HSE06@PBE predicts that monoclinic Sn2GeSi3N8 (space group No. 6) (-1.2% strain applied along the [001] axis) has a calculated direct gap Eg,dir of 3.250 eV.

PBE predicts that rhombohedral KAuBrI (space group No. 160) (at 1.5 gigapascals) (remark: doubtful: the gap is so narrow that the bands may be crossed or inverted) has a calculated direct gap Eg,dir of 0.138 eV.

B3LYP gives orthorhombic GaB7N8 (space group No. 44) a calculated direct gap Eg,dir of 3.546 eV.

r²SCAN gives rhombohedral Bi3GaO6 (space group No. 146) a calculated direct gap Eg,dir of 2.721 eV.

BLYP+U gives 15R-zinc sulfide (space group No. 160) a calculated direct gap Eg,dir of 2.759 eV. Measurements on ZnS (β, F-43m) find a band gap of 3.6 eV (0 K).

r²SCAN gives a freestanding sheet of Pb2SSe (biaxial strain ε∥ = +0.5%) a calculated direct gap Eg,dir of 1.709 eV.

PBEsol predicts that thiogallate-type cadmium thioaluminate (-1% (110) biaxial strain) has a calculated direct gap Eg,dir of 2.836 eV. In the lab, unstrained CdAl2S4 (tetragonal, I-4) shows a band gap of 4.2 eV (approximate).

PBE+D3(BJ) gives orthorhombic AsNbO4 (space group No. 31) (+1.2% strain applied along the [001] axis) a calculated direct gap Eg,dir of 2.668 eV.

HSEsol predicts that trigonal In2GaN3 (space group No. 156) has a calculated direct gap Eg,dir of 1.013 eV.

PBE+D3(BJ) gives hexagonal WMoS4 (space group No. 187) (+1% (0001) biaxial strain) a calculated direct gap Eg,dir of 1.420 eV. When unstrained WMoS4 (alloy, P63/mmc) is measured, the smallest direct gap is 1.92 eV (80 K, reflectance).

r²SCAN gives trigonal LaY2ScO6 (space group No. 156) a calculated direct gap Eg,dir of 4.327 eV.

HSE06@PBE gives tetragonal Mg4STe3 (space group No. 115) (+1.5% (001) biaxial strain) a calculated direct gap Eg,dir of 2.901 eV.

GW (G0W0 from PBEsol) gives monoclinic YScGa4N6 (space group No. 8) a calculated direct gap Eg,dir of 3.564 eV.

PBE predicts that orthorhombic scandium(III) selenide (space group No. 62) (-1% (100) biaxial strain) has a calculated direct gap Eg,dir of 0.193 eV. In experiments on unstrained Sc2Se3 (Fddd), the band gap is 2.13 eV.

HSE06@PBE gives high-temperature clinoenstatite (MgSiO3) (space group C2/c) (+2% uniaxial strain along [010]) a calculated direct gap Eg,dir of 6.619 eV. In the lab, unstrained MgSiO3 (enstatite, Pbca) shows a band gap of 8.8 eV (300 K, normal-incidence specular reflectance).

PBEsol predicts that Li2NbBiO6 (space group R-3) (+1.6% biaxial strain in the (0001) plane) has a calculated direct gap Eg,dir of 1.663 eV.

HSE06@PBE predicts that Si2O3H2 (space group R-3) (+2.4% uniaxial strain along [0001]) has a calculated direct gap Eg,dir of 8.304 eV.

HSE06@PBE predicts that orthorhombic Si2P2O (space group No. 36) has a calculated direct gap Eg,dir of 2.268 eV.

HSEsol predicts that orthorhombic perovskite barium titanate has a calculated direct gap Eg,dir of 3.886 eV. In the lab, BaTiO3 (tetragonal, P4mm) shows a smallest direct gap of 3.13 eV (single crystal, 298 K, from k^2 extrapolation, optical absorption edge).

PBE0 predicts that K3ClI2 (space group P-3m1) has a calculated direct gap Eg,dir of 5.507 eV.

TPSS predicts that orthorhombic InB2N3 (space group No. 63) has a calculated direct gap Eg,dir of 0.458 eV.

PBEsol gives trigonal Cd4S3Se (space group No. 156) a calculated direct gap Eg,dir of 0.733 eV.

GW (G0W0 from PBE) gives trigonal Mg2Br3I (space group No. 156) (+1.5% strain applied along the [11-20] axis) a calculated direct gap Eg,dir of 4.702 eV.

r2SCANh predicts that trigonal InGa4AlAs6 (space group No. 156) has a calculated direct gap Eg,dir of 1.053 eV.